cubic boron monoarsenide [F-43m, cubic], applied [110]–[001] shear of +2.25%; GGA-PBEsol; hole effective mass mh* harmonically averaged over directions 0.230 m_e; total energy per atom referenced to zero strain 3.203 meV per atom; shear component of the stress tensor 3.346 GPa
In3AlGa2S3Se3 [Cm, monoclinic]; DFT-LDA; hole effective mass mh* harmonically averaged over directions 0.244 m_e
zincblende zinc monosulfide, under biaxial strain of -2.4% in the (001) plane; GGA-PBE; hole effective mass mh* harmonically averaged over directions 0.367 m_e; total energy per atom referenced to zero strain 7.014 meV per atom; average in-plane stress (tensile positive) -2.272 GPa; vs expt.: unstrained ZnS (zincblende, F-43m): hole mass = 0.59 m_e (300 K)
Ca2Bi2O5 [P2_1/c, monoclinic]; GGA-PBE; hole effective mass mh* harmonically averaged over directions 0.947 m_e
Ga2GeSiO7 [Cm]; GGA-PBEsol (remark: doubtful); hole effective mass mh* harmonically averaged over directions 2.015 m_e
MgPbS2 [R3m]; r2SCAN+rVV10; hole effective mass mh* harmonically averaged over directions 0.734 m_e
CaZnBiF [P4/nmm, tetragonal]; optB88-vdW; hole effective mass mh* harmonically averaged over directions 0.324 m_e
ordered Mg0.4Zn0.6O [Imm2, orthorhombic], uniaxial strain ε = -3% along [100]; GGA-PBEsol (remark: doubtful); hole effective mass mh* harmonically averaged over directions 0.761 m_e
HfGe3O8 [P2/m], on the lattice of HfTi3O8; GGA-PBE; hole effective mass mh* harmonically averaged over directions 1.690 m_e
ScPb2SbO6 [P4/mmm, tetragonal], uniaxial strain ε = -3% along [110]; optB88-vdW; hole effective mass mh* harmonically averaged over directions 0.529 m_e
ordered CdS0.25Se0.75 [Cm, monoclinic], uniaxial strain ε = +1% along [010]; GGA-PBEsol; hole effective mass mh* harmonically averaged over directions 0.191 m_e; total energy per atom referenced to zero strain 0.336 meV per atom; tension-positive uniaxial stress 0.443 GPa
Sr2TiSnO6 [P4/m, tetragonal], (110) biaxial strain, ε∥ = -2.25%, ε⊥ = 0; GGA-PBE; hole effective mass mh* harmonically averaged over directions 1.097 m_e; total energy per atom referenced to zero strain 17.46 meV per atom; average in-plane stress (tensile positive) -9.746 GPa
Cd2ZnSSe2 [I-4m2]; GGA-PBE; hole effective mass mh* harmonically averaged over directions 0.206 m_e
cubic caesium lead bromide, uniaxial strain ε = +1.6% along [111]; r²SCAN; hole effective mass mh* harmonically averaged over directions 0.180 m_e; total energy per atom referenced to zero strain 0.405 meV per atom; tension-positive uniaxial stress 0.211 GPa; vs expt.: unstrained CsPbBr3 (Pnma): hole mass = 0.24 m_e (single crystal, angle-resolved photoelectron spectroscopy)
InBiF4 [Cmmm, orthorhombic]; RPBE (remark: doubtful); hole effective mass mh* harmonically averaged over directions 0.931 m_e
Ti4PdPt3Sn4 [P-43m, cubic]; GLLB-SC; hole effective mass mh* harmonically averaged over directions 0.780 m_e